crystal & space group & case & theory & remark & result & measured \\
\hline
FeSiP6(010) slab & C2/m & treated as non-magnetic & r²SCAN & - & E_surf 1.14 J m-2 & - \\
calcite-type gallium borate & R-3c & - & HSE06 & - & net magnetic moment μ 0.00 μB per atom & - \\
RhPd2Te3(103) slab & Pnma & - & r²SCAN & - & workfunction 4.81 eV & - \\
MoW2N3 & P4mm & - & r²SCAN & - & density 12.19 g/cm3; energy above the lowest-energy combination of other phases 36 meV per atom; atomisation energy per atom 6.46 eV per atom; total DOS at the Fermi energy 0.28 per eV per atom & - \\
PdMgLa2O6 & P2_1/c & - & r²SCAN & - & density 6.80 g/cm3; energy above the lowest-energy combination of other phases -72 meV per atom; atomisation energy per atom 5.77 eV per atom & - \\
Al4In4NiMgF30(11-2) slab & P-1 & - & HSE06, as a correction to r2SCAN+rVV10 & about 0.9 eV more on a face of like energy & IP_HSE06 11.03 eV; hybrid-functional (HSE06) electron affinity at the most stable facet 7.64 eV & - \\
CaTh(AsO4)2 & I-4m2 & - & r²SCAN & - & average volume per atom 14.0 Å^3/atom & - \\
Sn6YLa & Fm-3m & - & r²SCAN & - & density 7.28 g/cm3; energy above the lowest-energy combination of other phases 46 meV per atom; atomisation energy per atom 3.93 eV per atom; total DOS at the Fermi energy 0.68 per eV per atom & - \\
niobium arsenide & I4_1md & - & r2SCAN+rVV10 & - & average volume per atom 17.4 Å^3/atom & volume 17.39 Å³/atom (diffraction) \\
Hf5MgN6 & C2/m & H interstitial defect & r²SCAN & - & interstitial hydrogen binding energy -1.50 eV; effective volume of one added hydrogen atom 2.9 Å3; change in total magnetization of the cell upon insertion of one H atom 0.00 μB & - \\
BaFe4Sb12 & Im-3 & - & r²SCAN & - & maximum local magnetic moment 1.48 μB; magnetization 0.00 T; abs((N_↑ − N_↓)/(N_↑ + N_↓)) at EF 0.00 %; energy change from FM to the most stable non-FM ordering -44 meV per magnetic atom & - \\
Al2Ca3P4 & C2/c & Si-on-P substitution & the study of a defect (r2SCAN, along one configuration coordinate) & - & room-temperature linewidth of the acceptor emission band 0.33 eV; total Huang-Rhys (HR) factor of the defect centre 11.5 & - \\
ReSi15N32 & R-3 & - & HSE06 & - & theoretical band gap 2.81 eV & - \\
dicalcium aluminate & Pmna & - & HSE06 & - & theoretical band gap 2.62 eV & - \\
Sc2O3 & Pbcn & - & HSE06 & - & net magnetic moment μ 0.00 μB per atom & - \\
lithium hexafluoroniobate & R-3 & - & r2SCAN+rVV10 & - & average volume per atom 12.3 Å^3/atom & - \\
rock-salt niobium monocarbide(100) slab & Fm-3m & - & r²SCAN & on (100), O next to Nb, H to C & E_ads(dissociated H2O, adjacent fragments, r2SCAN) -0.35 eV & - \\
CrTi23O48 & Cm & - & r²SCAN & - & average volume per atom 11.8 Å^3/atom & - \\
Sr3GeO5 & R3m & - & r2SCAN+rVV10 & - & bulk modulus B0 92 GPa & - \\
Na4Pd3Ge4 & P4/mnc & - & r2SCAN+rVV10 & - & density 5.52 g/cm3; energy above the lowest-energy combination of other phases 222 meV per atom; atomisation energy per atom 3.22 eV per atom; total DOS at the Fermi energy 0.31 per eV per atom & - \\
ZrSc3MgN5 & Cm & - & r²SCAN & - & elastic shear modulus 158 GPa; Young's modulus of elasticity 377 GPa & - \\
Sn2K3CsCl8 & P1 & - & HSE06 & - & theoretical band gap 4.42 eV & - \\
Al4Ga2AuCu5O12 & P2/m & - & DD-r2SCANH with spin-orbit coupling & - & theoretical band gap 3.23 eV & - \\
Co4Zr12As13 & P-3m1 & - & r²SCAN & - & heat of formation -1.06 eV per atom & - \\
tungsten(VI) oxide & P2_1/c & - & r²SCAN & - & heat of formation -2.31 eV per atom & WO3 (monoclinic, P21/c): formation enthalpy -842.7 kJ/mol, or -2.184 eV/atom (298 K) \\
Ba5Sb2O2 & Amm2 & - & HSE06 & - & theoretical minimum direct band gap 0.91 eV & - \\
Ni2NbSi2(112) slab & I4/mmm & treated as non-magnetic & r²SCAN & - & E_surf 2.10 J m-2 & - \\
tetraarsenic triselenide & Pnma & - & r2SCAN+rVV10 & - & average volume per atom 28.3 Å^3/atom & - \\
VPt3 & Pm-3m & (111) surface & RPBE & - & DFT-RPBE OH adsorption energy -0.50 eV & - \\
Pt3Ti2B6 & R-3m & treated as non-magnetic & r²SCAN & - & density 11.16 g/cm3; atomisation energy per atom 6.28 eV per atom; total DOS at the Fermi energy 0.419 per eV per atom & - \\
Nb5N8 & Cmm2 & - & r²SCAN & - & density 6.97 g/cm3; energy above the lowest-energy combination of other phases 151 meV per atom; atomisation energy per atom 6.37 eV per atom; total DOS at the Fermi energy 0.23 per eV per atom & - \\
In7Pd16Lu6 & Fm-3m & - & r²SCAN & - & average volume per atom 18.8 Å^3/atom & - \\